Computed values

| crystal | symmetry | system | functional | remark | result | lab value |
|---|---|---|---|---|---|---|
| AgBGeSe4 | No. 82 | - | GGA-PBEsol | - | formation energy per atom -0.16 eV/atom | - |
| ScInPbCl6 | No. 149 | - | GGA-PBEsol | - | theoretical density 3.488 g cm⁻³; mean nearest-neighbour (NN) spacing 2.601 Å; a-axis lattice constant 7.028 Å; c-axis length 6.452 Å; average distance from the Cl site to its 3 nearest neighbors 2.826 Å | - |
| ZrTa2NiSi4 | Pmm2 | at 3 GPa | HSE12s | - | mean atomic volume 14.8 Å^3/atom | - |
| NiAs-type titanium monotelluride | - | - | PBEsol+DMFT | - | max. long-lived d moment (PM state) 0.378 μ_B; maximum instantaneous local moment of a d shell 1.766 μ_B; mass enhancement m*/m 1.458 | - |
| CuPtNi2Al2 | No. 38 | - | HSE | doubtful: it includes the strain energy of another functional's geometry | formation energy per atom -0.55 eV/atom | - |
| Co8Cu | I4/mmm | - | r²SCAN | - | net magnetization 1.59 μB/atom | - |
| La2Zr2S7 | No. 227 | - | SevenNet-0 (machine-learned potential) | - | polycrystalline longitudinal sound velocity 5.065 km s⁻¹; transverse wave speed c_T in a polycrystalline solid 2.416 km s⁻¹; θ_D from elastic constants 276.5 K | - |
| V2CrB6 | P6/mmm | - | GGA-PBEsol | - | DOS within ~0.2 eV of E_F 0.470 states/eV per atom; spin polarization ratio near the Fermi energy 8.79 %; highest spin magnetic moment among all atomic sites 0.930 μ_B | - |
| Mg4S2SeTe | No. 123 | - | r²SCAN | - | median optical excitation energy 6.284 eV | - |
| hexagonal cerium(III) oxide | - | biaxial ε_∥ = -3%, (11-20) plane | r²SCAN | - | net magnetization 0.40 μB/atom | - |
| W2Ru7Ni | P3m1 | - | GGA-PBEsol | - | mean atomic volume 13.6 Å^3/atom | - |
| Zr4HfWN6 | No. 12 | - | vdW-DF-C09 | - | theoretical bandgap energy 0.00 eV | - |
| BaSr2CaMg4Co4Cd8 | No. 139 | - | GGA-PBEsol | - | formation energy per atom 0.02 eV/atom | - |
| Sn3S4Te2 | No. 156 | - | SCAN+rVV10 | - | mean atomic volume 25.5 Å^3/atom | - |
| Hg3Bi2S2Cl8 | C2/m | - | r2SCAN+D3(BJ) | - | mean atomic volume 26.6 Å^3/atom | volume = 26.40 Å³/atom (293 K, diffraction) |
| B5NPSb3 | No. 8 | - | SevenNet-l3i5 (machine-learned potential) | - | lowest optical-branch frequency at the BZ center (negative for an imaginary mode) -509.8 cm⁻¹ | - |
| Ni5AlSe2 | No. 139 | +2.25% equibiaxial strain in (001), other strain components zero | PBEsol+DMFT | - | theoretical bandgap energy 0.00 eV | - |
| Pb3Zn2Te5 | No. 8 | - | GGA-PBEsol | - | average distance from the Pb site to its 4 nearest neighbors 3.137 Å | - |
| Ga5C3N | No. 186 | - | GGA-PBEsol | - | formation energy per atom 0.28 eV/atom | - |
| Hf2Zr2N3 | No. 160 | - | GGA-PBEsol | - | DOS within ~0.2 eV of E_F 0.637 states/eV per atom | - |
| ordered AlP0.5As0.5 | No. 115 | - | LAK | - | mean atomic volume 22.1 Å^3/atom | - |
| LaAu3Al2 | No. 191 | - | HSE12s | - | theoretical bandgap energy 0.00 eV | - |
| Fe3Co4Mn3 | No. 156 | - | MACE-MPA-0 (machine-learned potential) | without LO-TO splitting | maximum zone-center phonon frequency (no LO-TO splitting) 223 cm⁻¹ | - |
| C5H8Se3 | No. 15 | - | rVV10 | - | theoretical bandgap energy 1.56 eV | - |
| NaAgIn2Se4 | No. 40 | - | PET-MAD-S 1.6 (machine-learned potential) | - | mean atomic volume 29.1 Å^3/atom | - |
| C8H9NSe | No. 2 | biaxial ε_∥ = +0.75%, (001) plane | rVV10 | doubtful | hole effective mass (harmonic mean over directions) 3.324 m_e | - |
| NaZn4As3 | R-3m | - | r²SCAN | - | mean atomic volume 20.2 Å^3/atom | volume = 20.61 Å³/atom (200 K, diffraction) |
| tetragonal barium titanate | No. 99 | +3.6% shear deformation between [100] and [001] | SevenNet-0 (machine-learned potential) | - | strain-induced change in total energy 3.160 meV atom⁻¹; shear stress τ 2.592 GPa | - |
| Cd5OTe4 | No. 119 | at p = 2 GPa | r²SCAN | - | dilatation ΔV/V -3.792 % | - |
| Lu9ZnGa2 | No. 65 | - | HISS | - | mean atomic volume 26.3 Å^3/atom | - |
| ZrNi4Sb | No. 216 | biaxial ε_∥ = +1.2%, (001) plane | SOGGA | - | DOS within ~0.2 eV of E_F 0.643 states/eV per atom; spin polarization ratio near the Fermi energy -33.34 %; highest spin magnetic moment among all atomic sites 0.247 μ_B | - |
| Ni2Cu7Sn3 | No. 156 | at p = 20 GPa | MACE-MPA-0 (machine-learned potential) | - | mean atomic volume 12.5 Å^3/atom | - |